Computed values

| Compound | Space group | System | Theory | Remark | Result | experiment |
|---|---|---|---|---|---|---|
| Cu2La | P6/mmm | at p = 4.5 GPa | LAK | - | density of states within about 0.2 eV of the Fermi level 0.567 states/eV per atom; mean Fermi velocity 5.628 10⁵ m/s | - |
| Nb2SSe3 | - | sheet | MS2 | - | density of states within about 0.2 eV of the Fermi level 0.768 states/eV per atom | - |
| NiSi2Ta | P4/mmm | - | DFT-PBEsol | - | density of states within about 0.2 eV of the Fermi level 0.617 states/eV per atom; mean Fermi velocity 4.019 10⁵ m/s | - |
| Nb2W | P-3m1 | +1% biaxial strain parallel to (0001) | DFT (LDA) | - | density of states within about 0.2 eV of the Fermi level 0.919 states/eV per atom; energy relative to the unstrained cell 2.422 meV/atom; mean in-plane stress, positive in tension 2.453 GPa | - |
| BaPPd2Sb | P4mm | - | DFT-PBEsol | doubtful | density of states within about 0.2 eV of the Fermi level 0.409 states/eV per atom | - |
| MoTaTe4 | P-6m2 | at p = 3 GPa | PBE+D3(BJ) | - | density of states within about 0.2 eV of the Fermi level 0.580 states/eV per atom | - |
| CoGe2Pt3Si2 | Pm | - | DFT-PBEsol | - | density of states within about 0.2 eV of the Fermi level 0.294 states/eV per atom | - |
| WC-type NbN | P-6m2 | +2% uniaxial strain along [0001], other dimensions held | TPSS | - | density of states within about 0.2 eV of the Fermi level 0.093 states/eV per atom | - |
| La2O6RuTi | P4/mmm | - | DFT-PBE | - | density of states within about 0.2 eV of the Fermi level 0.282 states/eV per atom | - |
| 1T-titanium diselenide | - | -0.8% biaxial strain parallel to (0001) | PBE+D3(BJ) | - | density of states within about 0.2 eV of the Fermi level 0.318 states/eV per atom; mean Fermi velocity 4.361 10⁵ m/s; energy relative to the unstrained cell 1.293 meV/atom; mean in-plane stress, positive in tension -1.087 GPa | - |
| RuCo2Ni3Si3 | Amm2 | on the lattice of RuPd2Ni3Si3 | RPBE | - | density of states within about 0.2 eV of the Fermi level 0.820 states/eV per atom; spin polarisation near the Fermi level -31.70 %; largest spin moment on one atom 0.866 μB | - |
| Fe7Mn | P2/m | +3% biaxial strain parallel to (001) | DFT-r2SCAN | - | density of states within about 0.2 eV of the Fermi level 0.812 states/eV per atom; spin polarisation near the Fermi level -64.38 %; largest spin moment on one atom 3.297 μB | - |
| Te8WZr | P422 | lattice fixed to that of TiWTe8 | revPBE | - | density of states within about 0.2 eV of the Fermi level 0.281 states/eV per atom | - |
| C2GeRe4SiY2 | Amm2 | +1.6% biaxial strain parallel to (001) | DFT-PBEsol | - | density of states within about 0.2 eV of the Fermi level 0.490 states/eV per atom; energy relative to the unstrained cell 7.933 meV/atom; mean in-plane stress, positive in tension 5.077 GPa | - |
| B2 IrAl | Pm-3m | -3% uniaxial strain along [111] | DFT (LDA) | doubtful | density of states within about 0.2 eV of the Fermi level 0.240 states/eV per atom | - |
| Ag2AlCu2 | Immm | +2.4% biaxial strain parallel to (100) | DFT (LDA) | - | density of states within about 0.2 eV of the Fermi level 0.265 states/eV per atom | - |
| Al | Fm-3m | started as fcc | DFT-r2SCAN | - | density of states within about 0.2 eV of the Fermi level 0.366 states/eV per atom; mean Fermi velocity 14.92 10⁵ m/s; shear modulus (Hill average) 41.18 GPa; Young's modulus (Hill average) 107.7 GPa; energy relative to the hcp structure -36.95 meV/atom | shear modulus 25.5 GPa (293 K, 99.99% purity), Young's modulus 70 GPa (fcc) |
| CHfN3Ti3 | Amm2 | lattice fixed to that of HfZr3CN3 | rVV10 | - | density of states within about 0.2 eV of the Fermi level 0.451 states/eV per atom | - |
| CoNiSi4 | R-3m | - | DFT (LDA) | - | density of states within about 0.2 eV of the Fermi level 0.181 states/eV per atom | - |
| DyMg | Pm-3m | - | DFT-r2SCAN | - | density of states within about 0.2 eV of the Fermi level 2.881 states/eV per atom; mean Fermi velocity 1.402 10⁵ m/s; spin polarisation near the Fermi level -65.05 %; largest spin moment on one atom 4.568 μB | ordered moment 6 μB (powder, for Dy, neutron diffraction) |
| CuO4SrTi | I4mm | - | PBE+U | doubtful | density of states within about 0.2 eV of the Fermi level 0.089 states/eV per atom | - |
| LiAl | Fd-3m | on the lattice of LiGa | DFT-r2SCAN | - | density of states within about 0.2 eV of the Fermi level 0.132 states/eV per atom | - |
| diamond-cubic germanium | Fd-3m | - | DFT-PBEsol | - | density of states within about 0.2 eV of the Fermi level 0.018 states/eV per atom; shear modulus (Hill average) 48.00 GPa; Young's modulus (Hill average) 116.3 GPa; elastic constant C11 114.4 GPa; elastic constant C12 43.67 GPa; elastic constant C44 58.91 GPa | shear modulus 56.4 GPa (treated as isotropic solid), Young's modulus 133 GPa (single crystal, 298 K, whisker, along its axis), C11 128.9 GPa (cubic, single crystal), C12 48.3 GPa (single crystal, 300 K), C44 67.1 GPa (at room temperature, by ultrasonic waves, on a single crystal) |
| rutile niobium dioxide | - | lattice fixed to that of HfO2 | DFT-PBE | - | density of states within about 0.2 eV of the Fermi level 0.850 states/eV per atom | - |